Y2Si2CN6 (space group Immm, orthorhombic); DFT-HSE06; calculated band gap 1.6 eV
ordered In0.2Al0.8P (space group Imm2, orthorhombic); GW (G₀W₀@r²SCAN); calculated band gap 2.2 eV
NbPt3 (space group Fmmm, orthorhombic); DFT-HSE06; calculated band gap 0.0 eV
Ba4SbBiO (space group I4mm, tetragonal); DFT-HSE06; calculated band gap 1.2 eV
Eu6STe5 (space group C2/m); DFT-HSE06 (remark: doubtful); calculated band gap 0.3 eV
rutile MoO2, sheared by +2.4% between the [110] and [001] axes; optB88-vdW; calculated band gap 0.0 eV
In2B2PAs3 (space group Cm, monoclinic); HSEsol; calculated band gap 0.4 eV
FeP (space group Cmcm); DFT-PBEsol; calculated band gap 0.0 eV
BeO2 (space group Pa-3, cubic); N12; calculated band gap 4.5 eV
Ba2TiSnO6 (space group Fm-3m, cubic), 3 GPa; CAM-B3LYP; calculated band gap 8.0 eV
Hf2ZrTiN4 (space group Pmm2); LAK; calculated band gap 0.0 eV
Mo3Rh5 (space group Amm2, orthorhombic); DFT-HSE06; calculated band gap 0.0 eV
wurtzite ZnSe (space group P63mc, hexagonal); DFT-HSE06; calculated band gap 2.5 eV [experimental value: band gap = 2.83 eV (wurtzite)]
NaH2N (space group P-421m), -1.5% biaxial strain in the (001) plane, other dimensions held; DD-RSH-CAM; calculated band gap 6.2 eV
ordered Mg0.5Zn0.5S (space group R3m, rhombohedral); DFT-HSE06; calculated band gap 3.7 eV
PtSeS (space group P3m1, trigonal); DFT-r2SCAN; calculated band gap 0.2 eV
ZnSnSSe (space group R-3m, rhombohedral); DFT-HSE06; calculated band gap 0.0 eV
SrLaRu (space group Cmcm, orthorhombic); DFT-HSE06; calculated band gap 0.0 eV
SnS (space group Cmc21, orthorhombic); DFT-HSE06; calculated band gap 1.4 eV [experimental value: SnS (orthorhombic, Pnma): band gap = 1.1 eV (approximate)]
CaF2 (space group P42/mnm, tetragonal); TASK; calculated band gap 10.7 eV [experimental value: CaF2 (Fm-3m): band gap = 12.0 eV (approximate value)]
MgCdSTe (space group Pmm2, orthorhombic), -3% biaxial strain parallel to (001); DFT-HSE06; calculated band gap 1.7 eV
Cs2H2S (space group I4/mmm, tetragonal); DFT-HSE06; calculated band gap 3.5 eV
Ba2BiNbO6 (space group R-3, rhombohedral), +1% biaxial strain parallel to (0001); DFT-HSE06; calculated band gap 3.2 eV [experimental value: Ba2BiNbO6 (double perovskite, R-3): band gap = 2.8 eV (film, 300 K, UV-vis-NIR absorption)]
Ag5Sn (space group R32, rhombohedral); DFT-r2SCAN; calculated band gap 0.0 eV